Computed values

Within LDA, tetragonal CHN (I4mm) is found to have a cell volume per atom of 11 Å3/atom.

RuCo₅Cu₂ (Immm) (+3% shear strain between [001] and [100]) was studied in PBEsol, where its average DOS within approximately ±0.2 eV of the Fermi level equals 1.245 states/eV per atom, its spin polarization ratio near the Fermi energy equals -43.42 %, its highest spin moment of any atom equals 1.580 Bohr magnetons, its strain energy Es equals 4.827 meV/atom and its shear stress σs equals 4.613 GPa.

Nb₂MoNi (P4/mmm) was studied in PBEsol, where its average DOS within approximately ±0.2 eV of the Fermi level equals 0.964 states/eV per atom, its mean Fermi velocity ⟨vF⟩ equals 3.207 10⁵ m/s, its Hill-averaged shear modulus GH equals 63.24 GPa, its aggregate Young's modulus Y (VRH) equals 172.8 GPa, its elastic constant C11 equals 343.3 GPa and its elastic constant C12 equals 175.2 GPa.

cinnabar-type mercury selenide (+2.4% shear strain between [11-20] and [1-100]) was studied in PET-OMat-S+D3(BJ) (machine-learned potential), where its strain energy Es equals 0.706 meV/atom and its shear stress σs equals 0.375 GPa.

Within r2SCAN-L, PtCu3 (Pm-3m) is found to have an average DOS within approximately ±0.2 eV of the Fermi level of 0.426 states/eV per atom.

MgSnCl₆ (P312) was studied in PBEsol+D3, where its calculated minimum vertical band gap equals 1.422 eV.

SnMoSSe3 (Pm) was studied in HSE06, where its average DOS within approximately ±0.2 eV of the Fermi level equals 0.136 states/eV per atom.

Be₄FePb (F4̄3m) was studied in PBEsol, where its cell volume per atom equals 11 Å3/atom.

α-niobium dioxide (-1% biaxial strain in the (001) plane) was studied in HSE06, where its cell volume per atom equals 11 Å3/atom. Measurements on unstrained NbO2 (I41/a) find a volume of 11.72 Å³/atom (diffraction).

R-phase bismuth ferrite (-1% biaxial strain in the (11-20) plane) was studied in PBEsol, where its reciprocal of the direction-averaged inverse hole effective mass equals 3.016 m_e, its highest spin moment of any atom equals 3.502 Bohr magnetons, its strain energy Es equals 1.210 meV/atom and its half-trace of the in-plane stress tensor (compression negative) equals -1.620 GPa. Experiment gives unstrained BiFeO3 (R3c) an ordered moment of 3.75 μB (for Fe).

Within PBEsol, ErFeGa₅ (P4/mmm) is found to have an average DOS within approximately ±0.2 eV of the Fermi level of 1.301 states/eV per atom, a spin polarization ratio near the Fermi energy of -67.03 % and a highest spin moment of any atom of 2.536 Bohr magnetons.

MgZnInAl₂ (I4mm) was studied in r2SCAN+SOC, where its average DOS within approximately ±0.2 eV of the Fermi level equals 0.234 states/eV per atom.

MoTlOCl4 (C2) was studied in r2SCAN+rVV10, where its reciprocal of the direction-averaged inverse hole effective mass equals 1.080 m_e and its highest spin moment of any atom equals 0.837 Bohr magnetons.

Ba₂In₂P₂O (I4/mmm) was studied in MACE-MPA-0 (machine-learned potential), where its bulk modulus equals 53 GPa.

Mg₂RuGa (P6₃/mmc) was studied in r2SCAN, where its average DOS within approximately ±0.2 eV of the Fermi level equals 0.498 states/eV per atom.

MoTi₂Se₃Te₃ (P3m1) was studied in rev-vdW-DF2, where its formation energy per atom equals -0.7 eV per atom.

MnCoPtAl (F4̄3m) was studied in vdW-DF2 (remark: doubtful: it includes the strain energy of another functional's geometry), where its formation energy per atom equals -0.5 eV per atom.

Within rVV10, FeOI (P2/c) (remark: doubtful: the gap is so narrow that the bands may be crossed or inverted) is found to have a calculated band gap Eg of 0.1 eV.

TaWCo₃Al₃ (Pmm2) was studied in MACE-MPA-0 (machine-learned potential), where its cell volume per atom equals 14 Å3/atom.

Rb₃ClBr₂ (P3̄m1) was studied in r2SCAN, where its formation energy per atom equals -2.1 eV per atom.

Within r2SCAN, Zr₈Pt₄Zn₃Hg (Immm) (-1.5% biaxial strain in the (001) plane) is found to have a cell volume per atom of 19 Å3/atom.

IrAlO₄ (I4₁md) (-2% uniaxial strain along [110]) was studied in MACE-MPA-0 (machine-learned potential), where its strain energy Es equals 1.291 meV/atom and its uniaxial stress (tension positive) equals -2.026 GPa.

Within PBEsol, an ultrathin sheet of NbSe₂Cl₂ (+1% uniaxial strain in its plane, at right angles to a shortest lattice vector) is found to have a strain energy Es of 0.547 meV/atom and a uniaxial stress as force per unit width (positive for tension) of 0.477 N/m.

27H-silicon carbide (+0.5% uniaxial strain along [11-20]) was studied in HSE06, where its cell volume per atom equals 10 Å3/atom. In experiments on unstrained SiC (27-layer polytype, R3m), the volume is 10.34 Å³/atom (diffraction).